r2SCAN predicts that Ta3Mo3ReOs (Ia-3) has a volume of 16.3 Å³/atom.
r2SCAN gives La4NiTi2N7 (Immm) a volume of 15.2 Å³/atom.
r2SCAN predicts that WNiRu (P21/m) has a volume of 13.2 Å³/atom.
r2SCAN gives Ti4Co6Rh2In3Ga (R-3m) a volume of 14.1 Å³/atom.
r²SCAN+rVV10 gives CuAlSn2O6 (P42/mnm) a volume of 11.0 Å³/atom.
r²SCAN+rVV10 predicts that HfNi4As4 (Pm) has a volume of 14.4 Å³/atom.
r²SCAN+rVV10 gives lithium aluminium oxide (I-42d) a volume of 10.0 Å³/atom. Experimentally, LiAlO2 (P41212) has a volume of 10.43 Å³/atom (345 K, diffraction).
r²SCAN+U gives MgMnScO4 (R-3m) a volume of 11.3 Å³/atom.
r2SCAN gives Ta2O2N (P1) (NM calculation) a volume of 11.6 Å³/atom.
r2SCAN predicts that ordered Zr0.5Ti0.5N (P4/mmm) has a volume of 10.9 Å³/atom.
r²SCAN+rVV10 gives PtSn3O5 (P2/m) a volume of 13.0 Å³/atom.
r²SCAN+rVV10 predicts that YC3N5 (Pmmn) has a volume of 12.0 Å³/atom.
r2SCAN predicts that PbZr2O2 (I4/mmm) has a volume of 16.3 Å³/atom.
r2SCAN predicts that BaFeTe3 (P-1) has a volume of 34.7 Å³/atom.
r²SCAN+rVV10 predicts that Ag2TaNbTe5 (P3m1) has a volume of 26.2 Å³/atom.
r²SCAN+U+rVV10 predicts that Tl3FeI5 (Pma2) has a volume of 37.0 Å³/atom.
r2SCAN gives Cu5ScO4 (P-3m1) a volume of 12.9 Å³/atom.
r2SCAN predicts that Sc2FeRh4SiB2 (P4/mbm) has a volume of 12.3 Å³/atom.
r2SCAN gives CaF2-type platinum dialuminide a volume of 17.1 Å³/atom. As measured, it has a volume of 17.20 Å³/atom (diffraction).
r2SCAN gives MoGa2As4 (P-6m2) a volume of 21.5 Å³/atom.
r2SCAN predicts that CrSnS3 (R3c) has a volume of 19.9 Å³/atom.
r2SCAN predicts that HfNb2O5 (P-1) has a volume of 14.1 Å³/atom.
r2SCAN predicts that ZrMnAu2 (P63/mmc) has a volume of 18.9 Å³/atom.
r2SCAN gives Sr2Y2O5 (P-3m1) a volume of 16.6 Å³/atom.